First-principles data

Formula & Symmetry & Case & Functional & Remark & Result & expt. \\
\hline
Ga$_4$CaO$_7$ & C2/c & In$_{\mathrm{Ga}}$ defect (site 2 of 2), substitution level 1/8 & PBEsol & - & ΔE$_{sub}$ 1.45 eV & - \\
Ti$_2$ScLaO$_6$ & R3 & - & MACE-MPA-0 (machine-learned potential) & - & formation energy from the elements -3.26 eV atom⁻¹ & - \\
CoPtGe2 & P21/m & Au substituting for Co, 1 in 8 & PBEsol & - & density of electronic states g(E) within roughly 0.4 eV on either side of the Fermi level 0.331 states/eV per atom & - \\
ZnCo$_4$(100) slab & I4/m & 8.3 Å thick layer & r²SCAN & - & workfunction 4.10 eV & - \\
W2Mo2P5As3 & Cm & neutral Mo-on-W antisite (next to 3 As and 4 P), 36-atom cell, from the pure elements & rev-vdW-DF2 & doubtful: it includes the strain energy of another functional's geometry & E$_f$ -0.54 eV & - \\
Zr2Rh25 & R-3m & far pair & TM & - & density of electronic states g(E) within roughly 0.4 eV on either side of the Fermi level 1.287 states/eV per atom & - \\
ordered InP$_{0.4}$As$_{0.6}$(100) slab & I$\bar{4}$m2 & 6.4 Å thick layer & MVS & - & valence band maximum below the vacuum level 5.51 eV & - \\
ZnHg3Te4 & Pmn21 & - & Stillinger-Weber (force field) & - & average volume per atom 32.3 A^3/atom & - \\
BiAg$_3$Au$_4$ & Pmma & Li$_{\mathrm{Au}}$ defect (site 1 of 2), substitution level 1/16 & PBEsol & - & ΔE$_{sub}$ -0.81 eV & - \\
Pb2Sn4S3Se3 & P2/m & In substituting for Sn (site 1 of 2), 1 in 8 & r²SCAN & doubtful: the cells may differ in a second way, such as a distortion that only some of them made, so their differences needn't come from the stated change & ΔE$_{sub}$ -0.09 eV & - \\
Ag$_3$TeS$_3$F & R3m & - & PBEsol & - & average volume per atom 22.7 A^3/atom & - \\
NiCuMg$_2$Ge$_2$ & - & thin film exposing the (010) face, thickness ≈ 12 Å, indexed as {001} in the underlying tetragonal cell, Zn substituted for the outermost Mg & HSE06 & - & calculated energy gap 0.00 eV & - \\
SnSe & P21/m & sheet, 4 layers & r2SCAN+rVV10 & doubtful: the cells may differ in a second way, such as a distortion that only some of them made, so their differences needn't come from the stated change & valence band maximum below the vacuum level 4.39 eV & SnSe (orthorhombic (GeS-type, Pnma)): ionisation energy = 4.92 eV ((100) face, XPS secondary cut-off) \\
NiRb$_2$Br$_4$Cl$_2$ & I4/mmm & Co$_{\mathrm{Ni}}$ defect, substitution level 1/4 & r²SCAN & - & length of lattice vector a 7.129 Å; unit-cell parameter c 10.40 Å; average nearest-neighbor distance at the 6-coordinate dopant site 2.359 Å; relative variation of the volume per atom 0.140 % & - \\
RuMnScSi$_2$ & I$\bar{4}$m2 & - & PET-OMat-S (machine-learned potential) & - & G$_{VRH}$ 62.45 GPa; Young's modulus (Voigt–Reuss–Hill average) 164.0 GPa; elastic tensor component C$_{11}$ 208.4 GPa; elastic tensor component C$_{12}$ 111.6 GPa; elastic tensor component C$_{13}$ 111.0 GPa; elastic tensor component C$_{33}$ 230.9 GPa & - \\
2H-barium nickelate & - & Mg$_{\mathrm{Ni}}$ defect, substitution level 1/6 & SOGGA & - & ΔE$_{sub}$ -0.82 eV & - \\
La6PtSe5 & C2/m & - & PET-OMat-S (machine-learned potential) & - & formation energy from the elements -1.85 eV atom⁻¹ & - \\
Cu$_2$SiS$_3$ & Cmc2$_1$ & - & HISS & - & calculated energy gap 2.98 eV & Cu2SiS3 (Cc): band gap = 2.56 eV (powder) \\
Zn$_8$Ir$_4$Sr & C2/m & neutral Ir$_{\mathrm{Zn}}$ defect (next to 4 Ir and 6 Zn), 26-atom supercell, referenced to the pure elements & HSE06 & doubtful: it includes the strain energy of another functional's geometry & E$_f$ 0.74 eV & - \\
BaAl2O4 & P6322 & Zr substituting for Al, 1 in 12 & HSE06 & - & calculated max. energy gap near E$_F$ 4.018 eV; calculated energy of the lowest unoccupied state relative to the highest occupied state 1.089 eV; total magnetic moment per cell 1 μB; largest atomic spin magnetic moment 0.058 μB & undoped BaAl2O4 (P63): band gap = 5.8 eV (approximate) \\
RaB$_2$PbO$_6$ & R$\bar{3}$ & neutral V$_{\mathrm{B}}$ defect, 30-atom supercell & r2SCAN+rVV10 & - & total magnetic moment per cell 3 μB; largest atomic spin magnetic moment 0.976 μB & - \\
Ni$_4$Cr(001) slab & I4/m & 5.2 Å thick layer & LDA & - & magnetic moment 0.25 μB per atom & - \\
AuCuRb$_2$Cl$_2$Br$_4$ & I4/mmm & - & HSE06 & doubtful: it includes the strain energy of another functional's geometry & formation energy from the elements -1.08 eV atom⁻¹ & - \\
Mn$_2$CrSi & Fm$\bar{3}$m & - & r²SCAN & doubtful: it includes the strain energy of another functional's geometry & formation energy from the elements -0.10 eV atom⁻¹ & - \\